Within PBEsol, GaAl2Bi3 in P3m1 is found to have a shear modulus (Hill average) of 21.10 GPa, a Young's modulus (Hill average) of 54.36 GPa, an elastic constant C11 of 75.09 GPa, an elastic constant C12 of 29.03 GPa, an elastic constant C13 of 24.73 GPa and an elastic constant C33 of 77.83 GPa. Within PET-OMAD-S (machine-learned potential), the lithium silver yttrium selenide Li3AgY4Se8 in P-3m1, #164 is found to have a shear modulus (Hill average) of 24.91 GPa, a Young's modulus (Hill average) of 63.12 GPa, an elastic constant C11 of 94.43 GPa, an elastic constant C12 of 32.06 GPa, an elastic constant C13 of 18.80 GPa and an elastic constant C33 of 81.56 GPa. Within Stillinger-Weber (force field), zinc-blende mercury(II) telluride is found to have a shear modulus (Hill average) of 14.42 GPa, a Young's modulus (Hill average) of 38.86 GPa, an elastic constant C11 of 56.65 GPa, an elastic constant C12 of 35.13 GPa, an elastic constant C44 of 17.55 GPa and a Poisson's ratio (Hill average) of 0.347. In the lab, it shows a shear modulus of 14.6 GPa (290 K, Hill average from single-crystal stiffnesses), a Young's modulus of 39.4 GPa (290 K, Hill average from single-crystal stiffnesses), a C11 of 53.61 GPa (single crystal, 298 K), a C12 of 36.76 GPa (single crystal, 290 K, ultrasonic), a C44 of 20.5 GPa (zincblende, 300 K) and a Poisson's ratio of 0.344 (isotropic average of measured elastic constants). Within MACE-MPA-0 (machine-learned potential), Ti2Rh2ZnGa in C2/m is found to have a shear modulus (Hill average) of 57.89 GPa, a Young's modulus (Hill average) of 155.0 GPa, a Poisson's ratio (Hill average) of 0.339, a longitudinal speed of sound in a polycrystal of 5.457 km/s, a transverse speed of sound in a polycrystal of 2.696 km/s and an elastic Debye temperature of 364.0 K.